Formula  Symmetry  System  Functional  Remark  Result  lab value
In2K3Br5  I4/mmm, #139  -  DFT (LDA)  -  average volume per atom 32.3 Å³ per atom  -
GaIrRuV  F-43m, #216  at 4.5 GPa  DFT-PBEsol  -  N(E) within ~0.2 eV of EF 0.977 states/eV per atom; ⟨vF⟩ 1.661 10⁵ m/s; spin polarization near the Fermi level 75.11 %; largest local magnetic moment (spin contribution) 0.899 μ_B  -
MgTaN2  I41/amd  -  r2SCAN+rVV10  doubtful: it includes the strain energy of another functional's geometry  heat of formation -1.40 eV atom⁻¹  -
MgSc3FeCo  I4/mmm  -  PET-OMat-S (machine-learned potential)  -  bulk modulus 70 GPa  -
ZnPdAs  F-43m, #216  -  DFT-PBEsol  -  N(E) within ~0.4 eV of EF 0.343 states/eV per atom; highest zone-center phonon frequency of the computed cell 202.0 cm^-1  -
ordered PbS0.5Te0.5  Pmn21, #31  -  r2SCAN+rVV10  -  theoretical density 7.721 g/cm³; mean nearest-neighbour (NN) spacing 2.959 angstrom; lattice parameter a 4.398 angstrom; lattice parameter b 12.41 angstrom; c lattice constant 4.523 angstrom; average of the 3 shortest interatomic distances from the Pb site 2.987 angstrom  -
InGa7Se6S2  P3m1  at 0.5 GPa  rVV10  -  average volume per atom 25.0 Å³ per atom  -
LiAgSc2Te4  I-4  -  DFT-r2SCAN  -  heat of formation -1.01 eV atom⁻¹  -
KRb3Sr4Bi4  I4mm  -  DFT-PBEsol  -  me* 0.15 m_0  -
ordered CdSe0.2Te0.8  R3m, #160  -  DFT-r2SCAN  -  average volume per atom 33.9 Å³ per atom  -
ordered Al0.5Ga0.5N  P-4m2, #115  -  DFT-PBEsol  -  theoretical density 4.743 g/cm³; mean nearest-neighbour (NN) spacing 1.914 angstrom; lattice parameter a 3.141 angstrom; c lattice constant 8.851 angstrom; average of the 4 shortest interatomic distances from the Ga site 1.943 angstrom  -
MnFeAl2  P4/mmm  -  DFT-PBEsol  -  net spin moment 0.61 μB/atom  MnFeAl2 (alloy, Pm-3m): saturation moment per atom = 0.44 μB (2 K, SQUID)
Sn3Te2I2  C2/m, #12  -  DFT-PBEsol  -  average volume per atom 35.9 Å³ per atom  -
cubic rubidium sulfide  -  -  DFT-PBEsol  -  average volume per atom 37.6 Å³ per atom  volume = 37.31 Å³/atom (diffraction)
Pb4CaSe3S2  Cm, #8  -  r2SCAN+rVV10+SOC  -  heat of formation -0.94 eV atom⁻¹  -
InAlSb2  Pmmn  -  DFT (LDA)  -  heat of formation 0.00 eV atom⁻¹  -